DFT results

## HfPdNiGa (F-43m, #216)
optB88-vdW results
remark: doubtful: it includes the strain energy of another functional's geometry
energy of formation: -0.60 eV/atom

## SiC (P3m1), +1% uniaxial strain along [1-100]
GFN1-xTB (tight binding) results
volume: 11.4 Å³/atom
lab value: unstrained SiC (R3m): volume 10.33 Å³/atom (diffraction)

## SrGeSb2O8 (C2/m, #12)
SOGGA11 results
theoretical band gap: 2.11 eV

## GaAl4As4Sb (Imm2, #44), +1.5% equibiaxial strain in (001)
DFT-r2SCAN results
volume: 24.4 Å³/atom

## brucite-type H2CoO2
DFT (LDA) results
net moment: 0.60 μB/atom

## ScAgMo2O8 (P-3m1, #164)
PET-MAD-S 1.6+D3(BJ) (machine-learned potential) results
lowest optical phonon at the zone centre (negative if imaginary): -47.58 cm⁻¹

## CaNa2Se2 (P-3m1, #164)
PBEsol+D3(BJ) results
hole mass (harmonic mean over directions): 1.064 m_e

## In5AlP4As2 (P3m1, #156), +2% equibiaxial strain in (11-20)
HSEsol results
theoretical smallest direct gap: 0.621 eV

## Co3Pt8 (C2/m, #12)
optB88-vdW results
remark: doubtful: it includes the strain energy of another functional's geometry
energy of formation: -0.03 eV/atom

## Ti5Co4Al (P4/mmm, #123), -3% equibiaxial strain in (110), other strain components zero
EAM (force field) results
remark: doubtful: it relaxed to a cell whose proportions differ from the given one's by over 8%
energy relative to the unstrained cell: 25.39 meV/atom
mean in-plane stress, positive in tension: -9.893 GPa

## bcc La
DFT-PBEsol results
remark: doubtful: the cell is unstable against strain in DFT
elastic constant C11: -14.79 GPa
elastic constant C12: 50.59 GPa
elastic constant C44: 5.25 GPa
lab value: C44 10 GPa (bcc, bcc phase, stabilised by temperature)

## Fe3Co4Si (I41/amd, #141)
DFT-r2SCAN results
energy of formation: -0.32 eV/atom

## RbFeCl3 (Pm-3m, #221)
PBEsol+SOC results
largest spin moment on one atom: 3.343 μB
largest orbital moment on one atom, in size: 0.262 μB
lab value: RbFeCl3 (P63/mmc): ordered moment 2 μB (for Fe, 1.6 K, neutron powder diffraction)

## alpha-Li3Sb, +2.4% equibiaxial strain in (0001)
optB88-vdW results
volume: 20.9 Å³/atom
lab value: unstrained Li3Sb (P63/mmc): volume 19.88 Å³/atom (diffraction)

## IF5 (Cmc21)
HSE06+D3 results
volume: 17.0 Å³/atom
lab value: IF5 (C2/c): volume 15.91 Å³/atom (diffraction)

## K3Rb3H4F2 (C2, #5)
PBEsol+D3(BJ) results
hole mass (harmonic mean over directions): 1.470 m_e

## NbIr2Co (Amm2, #38)
DFT-PBEsol results
density of states within about 0.2 eV of the Fermi level: 0.594 states/eV per atom
shear modulus (Hill average): 170.6 GPa
Young's modulus (Hill average): 433.5 GPa
Poisson's ratio (Hill average): 0.270
longitudinal speed of sound in a polycrystal: 5.790 km/s
transverse speed of sound in a polycrystal: 3.248 km/s

## antiperovskite Ba3SnO (Pm-3m, #221)
DFT (LDA) results
lowest optical phonon at the zone centre (negative if imaginary): 37.51 cm⁻¹

## FeSbTe (P21/c, #14)
DFT-PBEsol results
theoretical band gap: 0.37 eV

## C3H5NS2 (P-1, #2)
rVV10 results
hole mass (harmonic mean over directions): 1.260 m_e

## SnBiSe2 (P21/m, #11)
SevenNet-l3i5 (machine-learned potential) results
remark: doubtful: it relaxed to a cell whose proportions differ from the given one's by over 8%
energy of formation: -0.32 eV/atom

## Ba4SnH10 (I4/m, #87)
BLYP results
remark: doubtful: it includes the strain energy of another functional's geometry
energy of formation: -0.43 eV/atom

## Pt2PdMn3 (P3m1)
rMS-RPBEl results
remark: not the ground state; doubtful: it includes the strain energy of another functional's geometry
energy of formation: -0.14 eV/atom

## C10HgMn2O10 (P-1, #2), pressurized to 3 GPa
DFT-HSE06 results
theoretical smallest direct gap: 3.894 eV

## orthorhombic URe2, +3% equibiaxial strain in (001)
DFT-r2SCAN results
longest distance from U to its first shell of neighbours: 2.634 Å
strain normal to the (001) plane: -3.391 %

## La2Pt2O7 (Fd-3m, #227)
DFT-HSE06 results
theoretical smallest direct gap: 2.951 eV

## Cd2Al2O5 (R3m, #160)
DFT-HSE06 results
energy of formation: -2.00 eV/atom

## H2CdF4 (C2/m, #12)
r2SCAN-L results
remark: doubtful: it includes the strain energy of another functional's geometry
energy of formation: -1.92 eV/atom

## Sc4Co (I4/m)
PET-OMat-S (machine-learned potential) results
elastic constant C11: 68.09 GPa
elastic constant C12: 58.57 GPa
elastic constant C13: 42.47 GPa
elastic constant C33: 122.7 GPa
elastic constant C44: 31.36 GPa

## Y2C electride, strained +3.6% in shear between [0001] and [11-20]
MACE-MPA-0 (machine-learned potential) results
energy relative to the unstrained cell: 0.680 meV/atom
shear stress: 0.298 GPa

## Sc2Ni6B (Fm-3m), +1.6% uniaxial strain along [110]
DFT-r2SCAN results
density: 7.100 g/cm³
mean distance to the nearest neighbour: 2.110 Å
shortest distance from Sc to its first shell of neighbours: 2.622 Å
longest distance from Sc to its first shell of neighbours: 2.698 Å
mean transverse strain: -0.780 %

## Mg4TaAg5 (P4/mmm, #123)
WC results
volume: 17.4 Å³/atom